Calculated properties

DFT (PBEsol) gives orthorhombic Mg2BiAsO6 [Cmcm, orthorhombic] a formation energy of -1.94 eV per atom.
B3LYP predicts that hexagonal CsIrSe2 [P6_3/mmc, hexagonal] (remark: without LO-TO splitting) has a highest zone-center phonon frequency of 210 cm⁻¹.
mBEEF predicts that cubic SrPdF6 [Fm-3m, cubic] has a volume of 20.0 Å³ per atom.
MACE-MPA-0 (machine-learned potential) gives tetragonal La3NiAg2 [P4/mmm, tetragonal] (remark: without LO-TO splitting) a highest zone-center phonon frequency of 94 cm⁻¹.
hybrid DFT (HSE06) predicts that trigonal Ta2V4C3N3 [P3m1, trigonal] has a density of states within about 0.4 eV of the Fermi level of 0.394 states/eV per atom.
vdW-DF3-opt1 predicts that Ta3VW4 [P4/mmm] has a density of states within about 0.2 eV of the Fermi level of 0.717 states/eV per atom.
DFT (r2SCAN) predicts that rhombohedral Be3Zn2Te5 [R3m, rhombohedral] has a computed band gap of 2.15 eV.
mBEEF predicts that alpha-PbO2-type SiO2 has a volume of 7.6 Å³ per atom. In the lab, SiO2 (P3121) shows a volume of 12.58 Å³/atom (diffraction).
r²SCAN+SOC gives rhombohedral AgCu [R-3m, rhombohedral] a computed band gap of 0.00 eV.
HISS gives orthorhombic Ra2PdO3 [Immm, orthorhombic] a computed band gap of 2.44 eV.
MACE-MPA-0 (machine-learned potential) predicts that cubic CuZn3Te4 [P-43m, cubic] ((110) biaxial strain, ε_∥ = +2%, ε_⊥ = 0) has a lowest optical phonon at the zone centre (negative if imaginary) of 55.27 cm⁻¹.
DFT (r2SCAN) gives cubic La2AgSn [Fm-3m, cubic] a density of 7.088 g/cm³, a mean distance to the nearest neighbour of 3.373 Å, a lattice constant a of 7.790 Å and a mean distance from the La site to its 8 nearest neighbours of 3.373 Å.